Calculations on rutile VO2 [P42/mnm] with DFT-PBEsol yield an atomic volume of 10 Å3/atom. In experiments on it, the volume is 9.77 Å³/atom (diffraction).
Calculations on SnSiC2 [P-4m2] with PET-OMat-S (machine-learned potential) yield an atomic volume of 13 Å3/atom.
With DFT-PBEsol, we obtain for tin monocarbide (SnC) [P6₃mc] an atomic volume of 16 Å3/atom.
With DFT-PBEsol, we obtain for SnGeSi₂O₈ [Imm2] an atomic volume of 9 Å3/atom.
Calculations on Sr₂HfZrO₆ [P4/mmm] with MACE-MPA-0 (machine-learned potential) yield an atomic volume of 14 Å3/atom.
Calculations on Sn2SSe2Te [Pm] with rev-vdW-DF2 yield an atomic volume of 27 Å3/atom.
Calculations on CuPt-ordered InGaAs₂ with DFT-r2SCAN yield an atomic volume of 26 Å3/atom.
With DFT (LDA), we obtain for Mg₅Cd₂Se₇ [Immm] an atomic volume of 21 Å3/atom.
Calculations on Ti₅VN₆ [C2/m] with DFT-PBEsol yield an atomic volume of 9 Å3/atom.
Calculations on In₅GaAl₂P₆Sb₂ [Fmm2] with PET-OMat-S (machine-learned potential) yield an atomic volume of 26 Å3/atom.
Calculations on K₄TaNb₃S₁₂ [R3m] with MS2 yield an atomic volume of 24 Å3/atom.
Calculations on Zn2GeSiN4 [P21] with PET-OMat-S (machine-learned potential) yield an atomic volume of 11 Å3/atom.
With PET-MAD-S 1.6 (machine-learned potential), we obtain for zinc-blende ZnS an atomic volume of 20 Å3/atom. In the lab, ZnS (F-43m) shows a volume of 20.51 Å³/atom (diffraction).
Calculations on Hf2CO [R-3m] with MACE-MPA-0 (machine-learned potential) yield an atomic volume of 12 Å3/atom.
Calculations on HfZrSi2S2 [Imma] with BLYP yield an atomic volume of 18 Å3/atom.
With DFT (LDA), we obtain for TiVO4 [Cmmm] an atomic volume of 10 Å3/atom.
Calculations on PdNiGe₂ [P2₁/m] with MACE-MPA-0 (machine-learned potential) yield an atomic volume of 15 Å3/atom.
Calculations on In₃AsSb₂ [P3m1] with DFT-PBEsol yield an atomic volume of 32 Å3/atom.
With DFT-PBE, we obtain for AuGa [Pnma] an atomic volume of 18 Å3/atom. When AuGa (Pnma) is measured, the volume is 17.14 Å³/atom (diffraction).
Calculations on V₃B₂ [P4/mbm] with DFT-PBE yield an atomic volume of 10 Å3/atom. In the lab, it shows a volume of 10.02 Å³/atom (diffraction).
Calculations on NaAg₃Li₄Se₄ [P-43m] with DFT-PBE yield an atomic volume of 21 Å3/atom.
With DFT-PBEsol, we obtain for epsilon-Au₃In an atomic volume of 18 Å3/atom. In experiments on it, the volume is 17.98 Å³/atom (diffraction).
With DFT-PBEsol, we obtain for SnGeSi₁₄ [Cm] an atomic volume of 21 Å3/atom.
With PET-OMat-S+D3(BJ) (machine-learned potential), we obtain for CaBe2As2 [P-3m1] an atomic volume of 17 Å3/atom.